Simulation summary

At the SevenNet-0 (machine-learned potential) level, Pd4Cu3 in R3 (remark: without LO-TO splitting) shows an ω_max(Γ) of 192 cm^-1.
According to optB88-vdW, LaCo2Ge2 in I4/mmm, no. 139 has an atomic volume of 17.5 Å³/atom.
According to HLE17, Cu2CdSiSeSTe2 in P1, no. 1 has a reciprocal of the direction-averaged inverse hole effective mass of 0.364 m0.
According to r2SCAN+SOC, TaV2C2 in Immm, no. 71 has an atomic volume of 11.4 Å³/atom.
At the MACE-MPA-0 (machine-learned potential) level, TaRhNi2 in I-4m2, no. 119 shows a B_0 of 229 GPa.
At the PBEsol level, TaFePtPd in I-4m2, no. 119 (+2% biaxial strain in the (001) plane) shows a mean density of states in a window of roughly ±0.2 eV centred on E_F of 1.073 states/eV per atom, an average Fermi velocity of 2.643 10⁵ m/s, a spin polarization near E_F of -65.84 %, a maximum spin magnetic moment on a single atom of 2.004 μ_B, an elastic strain energy of 9.539 meV per atom and a direction-averaged in-plane stress σ_ip (positive for tension) of 5.178 GPa.
At the r²SCAN level, RbAg3TeSe in P3m1 shows a conduction-band effective mass of 0.55 m0.
At the r²SCAN level, Y2FeNi in P4/mmm shows a calculated bandgap energy of 0.00 eV.
At the HSE06 level, MgZr3N in Pmmm, no. 47 (at 12 GPa) shows a mean density of states in a window of roughly ±0.2 eV centred on E_F of 0.414 states/eV per atom.
According to r2SCAN+rVV10, ScCoNi2B2 in Cccm, no. 66 (remark: doubtful: the cell and its end members may not have kept one structure) has an energy of mixing ΔE_mix (reference states: ScCo3B2 and ScNi3B2, both in space group P6/mmm) of -19.25 meV per atom.
According to r²SCAN, K2Li2ZrTe4 in C222, no. 21 has a reciprocal of the direction-averaged inverse hole effective mass of 0.671 m0 and a highest zone-center phonon frequency of the computed cell of 374.6 cm^-1.
According to PBEsol, ZrAgGa in F-43m has a B_0 of 113 GPa.
According to PBEsol, KBaHgAs in F-43m, no. 216 has a reciprocal of the direction-averaged inverse hole effective mass of 0.392 m0, a Voigt–Reuss–Hill shear modulus of 17.45 GPa, a Hill Young's modulus E_H of 43.79 GPa, a single-crystal elastic constant C11 of 49.42 GPa and a single-crystal elastic constant C12 of 19.94 GPa.
According to HSE06+D3(BJ), ZrPtS2Se2 in Pm, no. 6 (remark: doubtful: the cell and its end members may not have kept one structure) has an energy of mixing ΔE_mix (reference states: PtSSe and ZrSSe, both in space group P3m1) of 75.53 meV per atom.
At the PET-MAD-S 1.6+D3(BJ) (machine-learned potential) level, CsSiSe3 in P-1 shows a lowest ω_opt(Γ) (< 0 if imaginary) of 37.88 cm^-1.
According to rMGGAC, CuAl2-type FeGe2 (at 3 GPa) has a net magnetic moment μ of 0.56 Bohr magnetons per atom.
At the vdW-DF-C09 level, NbPtGa in F-43m, no. 216 shows a calculated bandgap energy of 0.45 eV.
According to r²SCAN, V6CN2 in P-31m, no. 162 (on the lattice of Ta6CN2) (remark: doubtful) has an e-ph resistivity at 300 K (I ∥ ab) of 185.2 μΩ-cm, a phonon contribution to the c-axis resistivity at 300 K of 109.7 μΩ-cm, an EPC constant λ of 0.970 and a 300 K electron mean free path of 1.129 nm.
According to r2SCAN+rVV10, ReSSe in C2/m, no. 12 has a lowest ω_opt(Γ) (< 0 if imaginary) of -250.8 cm^-1.
According to revM11, Cs2MgC2O6 in R-3m, no. 166 has a calculated bandgap energy of 9.32 eV.
According to GFN1-xTB (tight binding), fcc Cu (+1% uniaxial strain along [001]) has an atomic volume of 14.0 Å³/atom. In experiments on unstrained Cu (Fm-3m), the volume is 11.81 Å³/atom (diffraction).
At the r²SCAN level, BaCu2HfS4 in I222 (on the lattice of BaCu2HfSe4) shows a lowest ω_opt(Γ) (< 0 if imaginary) of 41.46 cm^-1, a mean electronic dielectric constant ε_∞ of 5.091 and an isotropically averaged refractive index n(λ → ∞) of 2.256.
According to PBEsol, YC8 in P6/mmm (remark: without LO-TO splitting) has an ω_max(Γ) of 1500 cm^-1.
At the PBEsol level, ZnCuSnSiAs4 in I-4, no. 82 shows an atomic volume of 22.3 Å³/atom.